When Nb4VC5 (#166) (at 2 GPa) is calculated with DFT (PBEsol), the volume change is -0.616 %. We ran LAK on Bh CoPt (P-6m2) (remark: doubtful: it includes the strain energy of another functional's geometry) and found that its formation energy is -0.1 eV/atom. When CoPt (P4/mmm) is measured, the formation enthalpy is -25 kJ/mol (thermochemical compilation). We ran WC on CdAl3 (P-6m2) and found that its atomic volume is 18 Å³ per atom. We ran PBE+D3(BJ) on Ga3Al2N2As3 (#160) (remark: doubtful: it includes the strain energy of another functional's geometry) and found that its formation energy is -0.2 eV/atom. We ran PBE+D3(BJ) on 6H-SiC (#186) (remark: doubtful: it includes the strain energy of another functional's geometry) and found that its formation energy is -0.3 eV/atom. When it is measured, the formation enthalpy is -65.2 kJ/mol (6H, 298 K). When InGaN2 (#115) (+1% uniaxial strain along [110]) is calculated with GFN1-xTB (tight binding), the atomic volume is 15 Å³ per atom. When Al6P5As (#8) is calculated with DFT (PBE), the average of the 4 shortest interatomic distances from the Al site is 2.467 Å. We ran DFT (PBEsol) on Mg3Zn5O8 (#156) (P3m1 order with 38% unlike pairs) and found that its E_rel (reference: P3m1 ordering, 12% unlike pairs) is -3.035 meV/atom. When TaMo (#129) is calculated with DFT (PBE), the cell length a is 3.218 Å, the unit-cell parameter c is 6.531 Å, the theoretical density is 13.60 g/cc and the ⟨dNN⟩ is 2.774 Å. When Hf7V (P-6m2) (+2% biaxial strain in the (0001) plane) is calculated with DFT (PBEsol) (remark: doubtful), the atomic volume is 21 Å³ per atom. When TaSiC2 (#156) (+1.5% biaxial strain in the (0001) plane) is calculated with AM05 (remark: doubtful), the density of states within about 0.4 eV of the Fermi energy is 0.185 states/eV per atom. We ran SevenNet-0 (machine-learned potential) on CaPd5 (P6/mmm) (+1.6% biaxial strain in the (0001) plane) and found that its atomic volume is 19 Å³ per atom. In experiments on unstrained CaPd5 (P6/mmm), the volume is 16.15 Å³/atom (diffraction). We ran DFT (PBE) on Cd2AsH (#160) (at 2 GPa) and found that its cell length a is 4.450 Å, its unit-cell parameter c is 14.30 Å, its theoretical density is 6.110 g/cc, its ⟨dNN⟩ is 2.222 Å and its average of the 4 shortest interatomic distances from the H site is 2.407 Å. We ran HSE06@PBE on InGa2AlS6 (#146) and found that its calculated minimum vertical band gap is 1.822 eV. We ran PET-OMAD-S (machine-learned potential) on NiTa2 (#225) (-1.6% uniaxial strain along [001]) and found that its atomic volume is 17 Å³ per atom. When unstrained NiTa2 (I4/mcm) is measured, the volume is 15.55 Å³/atom (diffraction). When Sn9Si7 (#8) (+2.4% biaxial strain in the (001) plane) is calculated with WC, the calculated VBM–CBM gap is 0.0 eV. We ran DFT (PBE) on marcasite FeS2 (#58) (remark: doubtful) and found that its harmonic average of the effective mass of holes over crystal directions is 0.868 m_0. When HfTa4C5 (#71) (-1% uniaxial strain along [001]) is calculated with r2SCAN meta-GGA, the atomic volume is 11 Å³ per atom. When HfTaTiVSi8 (#8) (-1% uniaxial strain along [010]) is calculated with DFT (PBEsol), the cell length a is 15.38 Å, the cell parameter along the b axis is 3.510 Å, the unit-cell parameter c is 7.177 Å, the theoretical density is 6.613 g/cc, the ⟨dNN⟩ is 2.484 Å and the shortest Si–neighbor distance in the first coordination shell is 2.345 Å. When Ru3NiCuAl3 (#38) (-0.5% biaxial strain in the (001) plane) is calculated with DFT (PBE), the density of states within about 0.2 eV of the Fermi energy is 0.931 states/eV per atom, the strain energy is 0.766 meV/atom and the average of the two in-plane principal stresses (tension taken as positive) is -1.856 GPa. When Sn2Ge2Se2TeS (#6) is calculated with HSE06@PBE, the calculated VBM–CBM gap is 0.8 eV. When Ba2CuTeSe6 (#87) is calculated with DFT (PBEsol), the compression modulus is 45 GPa. We ran PET-OMAD-S+D3(BJ) (machine-learned potential) on GeSiN2O (#8) (+1.5% uniaxial strain along [010]) and found that its atomic volume is 13 Å³ per atom. When Ta2NbC3 (#12) (+0.8% uniaxial strain along [001]) is calculated with PET-OMat-S (machine-learned potential), the strain energy is 0.907 meV/atom and the longitudinal stress in uniaxial tension (+) or compression (−) is 3.181 GPa. We ran RPBE on a 2D form of WSSe (+1% uniaxial strain in its plane, at right angles to a shortest lattice vector) and found that its electron affinity (EA) is 3.5 eV. We ran PET-MAD-S 1.6 (machine-learned potential) on Li4BN2Cl (#123) and found that its formation energy is -1.0 eV/atom. When La2ScAlO6 (#148) (+1% biaxial strain in the (0001) plane) is calculated with DFT (PBEsol), the harmonic average of the effective mass of holes over crystal directions is 0.982 m_0, the strain energy is 2.571 meV/atom and the average of the two in-plane principal stresses (tension taken as positive) is 3.685 GPa. When KSn2AsBr2 (#187) is calculated with DFT (PBEsol), the cell length a is 4.167 Å, the unit-cell parameter c is 11.96 Å, the theoretical density is 4.722 g/cc, the ⟨dNN⟩ is 3.064 Å, the shortest Sn–neighbor distance in the first coordination shell is 2.933 Å and the maximum distance from Sn to its first-shell neighbors is 3.354 Å. We ran rev-vdW-DF2 on SnReS2Te2 (#156) and found that its theoretical density is 7.440 g/cc, its ⟨dNN⟩ is 2.831 Å, its cell length a is 3.240 Å, its unit-cell parameter c is 15.33 Å and its average of the 6 shortest interatomic distances from the Re site is 2.423 Å. We ran r2SCAN meta-GGA on BaNi2As2 (C2/m) (-0.8% biaxial strain in the (001) plane) and found that its density of states within about 0.2 eV of the Fermi energy is 0.652 states/eV per atom. When Hf2TiC3 (#164) (+1.5% biaxial strain in the (0001) plane, other dimensions held) is calculated with PET-OMAD-S (machine-learned potential), the strain energy is 8.710 meV/atom and the average of the two in-plane principal stresses (tension taken as positive) is 7.939 GPa. We ran vdW-DF-cx on Mg2Zn3O5 (#160) and found that its harmonic average of the effective mass of holes over crystal directions is 0.808 m_0.